Simulation summary

Compound & Space group & Case & Method & Remark & Result & observed \\
\hline
ordered Al$_{0.5}$Ga$_{0.5}$N & P3m1, no. 156 & - & HSE06 hybrid DFT & - & computed bandgap 4.01 eV & - \\
Sn2SiGeO8 & Immm & - & MACE-MPA-0 (machine-learned potential) & without LO-TO splitting & ω$_{max}$(Γ) 777 cm^-1 & - \\
ordered Zr$_{0.5}$Ti$_{0.5}$Si & Pmn2$_1$, no. 31 & (010) biaxial strain, ε$_∥$ = +2%, ε$_⊥$ = 0 & DFT (PBE) & - & mean NN distance 2.586 Å; minimum first-shell coordination distance d$_{min}$ of Zr 2.752 Å; maximum distance from Zr to its first-shell neighbors 2.968 Å & - \\
Mg2Pb & Fm-3m & +3% uniaxial strain along [001], other dimensions held & DFT (PBEsol) & without LO-TO splitting & ω$_{max}$(Γ) 199 cm^-1 & - \\
tetragonal barium titanate & - & ε_[001] = -1.5%, uniaxial & DFT (PBE) & - & strain averaged over the two transverse directions 0.323 % & - \\
ordered Hf$_{0.5}$Ti$_{0.5}$O$_2$ & Pc, no. 7 & - & GLLB-SC & - & computed minimum direct energy gap 5.143 eV & - \\
lithium indium oxide (LiInO$_2$) & P4$_1$2$_1$2, no. 92 & - & optB88-vdW & - & computed bandgap 1.80 eV & LiInO2 (I41/amd): optical gap = 4.0 eV (from a Tauc plot, at an unstated temperature, by diffuse reflectance, on a powder) \\
EuRh$_2$Si (europium rhodium silicide) & P6$_3$/mmc, no. 194 & - & PBE+U & - & V/N 17.8 Å3/atom & - \\
WO$_2$Se & P4/mmm, no. 123 & - & DFT (PBE) & - & formation energy -1.37 eV per atom & - \\
WC-type vanadium nitride & P$\bar{6}$m2, no. 187 & - & DFT-LDA & doubtful & N(E) within ~0.2 eV of E$_F$ 0.168 states/eV per atom & - \\
ordered GaP$_{0.5}$As$_{0.5}$ & P3m1, no. 156 & - & PBE+D3(BJ) & - & computed minimum direct energy gap 0.851 eV & GaP0.5As0.5 (alloy, F-43m): smallest direct gap = 2.04 eV (polycrystal, 1e+17 carriers per cm³, 300 K, electroreflectance) \\
ordered Ge$_{0.25}$Si$_{0.75}$O$_2$ & C2/m, no. 12 & biaxially strained by +3% in the (100) plane & r2SCAN+D3(BJ) & - & effective mass of electrons 0.39 m₀ & - \\
La$_2$YLuO$_6$ (lanthanum yttrium lutetium oxide) & Pm, no. 6 & ε_[100] = -1.5%, uniaxial & DFT (PBE) & - & maximum distance from Lu to its first-shell neighbors 2.359 Å; strain averaged over the two transverse directions 0.392 % & - \\
intermetallic CaHfAu$_2$Sn$_4$ & P4/mmm, no. 123 & - & rev-vdW-DF2 & - & formation energy -0.28 eV per atom & - \\
wurtzite CdTe & P63mc & - & PBE+D3(BJ) & doubtful & orientationally averaged electronic relative permittivity ε$_r$,∞ 8.607; long-wavelength refractive index n$_∞$ averaged over polarisation directions 2.934 & CdTe (F-43m): refractive index = 2.6724 (at 10000 nm, 300 K); CdTe (zincblende, F-43m): electronic permittivity = 7.2 (300 K) \\
Mn$_2$Ni$_2$N (manganese nickel nitride) & Cmmm, no. 65 & at 6 gigapascals & DFT (PBE) & - & magnetic moment 1.21 μ_B/atom & - \\
Au2In2SSe3 & C2 & - & DFT-LDA & - & mean distance between the gold site and the 4 closest atoms 2.650 Å & - \\
vacancy-ordered double perovskite cesium hexachlorotitanate & - & - & DFT-LDA & - & formation energy -2.10 eV per atom & formation enthalpy = -1797 kJ/mol \\
SnGe2N4 & Imma & -1% biaxial strain in the (001) plane & DFT (PBEsol) & - & effective mass of electrons 0.16 m₀ & - \\
SnSi$_5$ (tin silicide) & P3m1, no. 156 & - & DFT (PBE) & - & a-axis length 4.002 Å; c 9.848 Å; ρ 3.151 g/cm³; mean NN distance 2.401 Å; minimum first-shell coordination distance d$_{min}$ of Sn 2.527 Å; maximum distance from Sn to its first-shell neighbors 2.618 Å & - \\
InGaO3 & Pm-3m & - & vdW-DF-C09 & doubtful: it includes the strain energy of another functional's geometry & formation energy -1.32 eV per atom & - \\
cubic strontium titanate & Pm$\bar{3}$m, no. 221 & - & SCAN & - & lowest optical phonon frequency at Γ (imaginary shown as negative) 122.5 cm^-1 & - \\
sphalerite zinc telluride & - & - & DFT (PBEsol) & - & computed bandgap 1.27 eV & band gap = 2.3 eV (bulk) \\
intermetallic PdAg$_3$ & I4/mmm, no. 139 & ε_[001] = +1.5%, uniaxial & DFT (PBEsol) & - & N(E) within ~0.2 eV of E$_F$ 0.303 states/eV per atom; average Fermi velocity 9.672 10⁵ m/s & - \\